{"compound": "(30-31)-oriented LaGaBi2 surface", "space_group": "P6/mmm, hexagonal", "method": "r2SCAN", "remark": "on (30−31), C next to Bi and La, O to La", "CO2 dissociation barrier relative to the adsorbed molecule at the r2SCAN level [eV]": 1.03, "dissociative chemisorption energy of CO2 with fragments on neighbouring sites at the r²SCAN level [eV]": -1.00, "r²SCAN transition state energy for dissociative chemisorption of CO2 [eV]": -0.49}
{"compound": "Al2Si2O7", "space_group": "C2/m, monoclinic", "experiment": "Al2Si2O7 (phase not stated): formation enthalpy = -767.5 kcal/mol (298 K)", "method": "r2SCAN", "formation energy [eV/atom]": -3.08}
{"compound": "Y3InO6", "space_group": "R-3, rhombohedral", "experiment": "Y1.5In0.5O3 (alloy, Ia-3): band gap = 4.7 eV (film, UV-vis transmission)", "method": "HSE06", "computed Eg [eV]": 5.22}
{"compound": "TlTcO3", "space_group": "Pm-3m, cubic", "method": "r2SCAN", "formation energy [eV/atom]": -1.28}
{"compound": "AgSn2As3", "space_group": "Cc, monoclinic", "method": "r2SCAN+rVV10", "formation energy of the most stable exchange antisite pair [eV]": 0.82}
{"compound": "Mg15Hf48BiN16", "space_group": "Fmm2, orthorhombic", "method": "r2SCAN", "total magnetic moment per atom [μ_B/atom]": 0.00}
{"compound": "CaMgSi", "space_group": "Pnma", "system": "(112) surface", "method": "r2SCAN+rVV10", "γ_surf [J/m2]": 1.06}
{"compound": "ScNi4Ge2", "space_group": "P4_2/mnm, tetragonal", "system": "P in an interstitial position", "method": "r2SCAN", "ΔV on adding one P atom [Å^3]": 14.5, "change in the cell's net magnetic moment due to a single phosphorus interstitial [μB]": 0.00}
{"compound": "La2O", "space_group": "P4/mmm, tetragonal", "method": "r2SCAN+rVV10", "V/N [Å³ per atom]": 22.7}
{"compound": "Zr5O2N5", "space_group": "C2/m, monoclinic", "system": "H in an interstitial position", "method": "r2SCAN", "binding energy of an extra hydrogen atom to the host lattice [eV]": -0.57, "ΔV on adding one H atom [Å^3]": 2.2, "change in the cell's net magnetic moment due to a single hydrogen interstitial [μB]": 0.00}
{"compound": "SrCa3O4", "space_group": "Pm-3m, cubic", "method": "r2SCAN", "r2SCAN high-frequency relative permittivity": 3.53}
{"compound": "TaV3C2", "space_group": "Imma, orthorhombic", "method": "r2SCAN", "total magnetic moment per atom [μ_B/atom]": 0.00}
{"compound": "Ag2HgSe2", "space_group": "P2_1/c, monoclinic", "method": "HSE06", "computed Eg [eV]": 0.81}
{"compound": "Ca2RuO4", "space_group": "Pbca", "system": "neutral O vacancy, O-rich", "method": "r2SCAN", "E_form [eV]": 4.02}
{"compound": "WC-type VN", "space_group": "P-6m2", "system": "(30-31) surface", "method": "r2SCAN", "γ_surf [J/m2]": 3.31}
{"compound": "AuBi2", "space_group": "Pa-3, cubic", "method": "r2SCANh", "V/N [Å³ per atom]": 28.0}